formula	space group	case	theory	remark	result	experiment
Hf2Zr2CN3	Imm2	-1% biaxial strain in the (010) plane	DFT-PBEsol	-	computed band gap 0.0 eV	-
orthorhombic F₃N₃Pb₂Ti₂	Pmmm	-	DFT-r2SCAN	-	ΔEf -1.6 eV atom⁻¹	-
Sc2Se3	R-3m	-	DFT (LDA)	-	stiffness matrix element C13 13.73 GPa; stiffness matrix element C33 50.25 GPa; stiffness matrix element C44 11.52 GPa; Hill-averaged Poisson ratio 0.251	-
orthorhombic RuS₂ (ruthenium sulfide)	Pnnm	-	PET-OMat-S+D3(BJ) (machine-learned potential)	-	average volume per atom 15 Å³/atom	RuS2 (Pa-3): volume 14.72 Å³/atom (diffraction)
monoclinic ordered CeCl₁.₅Br₁.₅	Pm	-2.4% [010] uniaxial strain	DFT-PBE	-	computed band gap 0.0 eV	-
trigonal HfWVC₃ (hafnium tungsten vanadium carbide)	P-3m1	P-3m1 chemical order, 33% hetero-pairs	r²SCAN+SOC	doubtful: it includes the strain energy of another functional's geometry	total energy with respect to the P3m1-ordered phase 5.628 meV per atom	-
tetragonal CaGa₂Si₂ (calcium gallium silicide)	P4mm	-	DFT-PBEsol	doubtful: the k-mesh, or the interpolation on it, may be too coarse	DOS within ~0.2 eV of EF 0.145 states/eV per atom	-
GaAl2P3	P3m1	on the lattice of GaAl2As3	PBE0@PBE	-	computed band gap 2.7 eV	-
orthorhombic TiSnS₄ (titanium tin sulfide)	Imma	-1% [001] uniaxial strain	DFT-PBE	-	average volume per atom 22 Å³/atom	-
delafossite AgCrO₂	R-3m	-	DFT-r2SCAN	without LO-TO splitting	maximum zone-center phonon frequency (no LO-TO splitting) 638 1/cm	-
orthorhombic Co-Cu-In compound CoCu₄In	Cmc2₁	-	DFT-PBE	-	ΔEf 0.2 eV atom⁻¹	-
trigonal ordered In₀.₂₅Ga₀.₇₅Se₀.₇₅S₀.₂₅	P3m1	-	PET-MAD-S 1.6+D3(BJ) (machine-learned potential)	-	ΔEf -0.7 eV atom⁻¹	-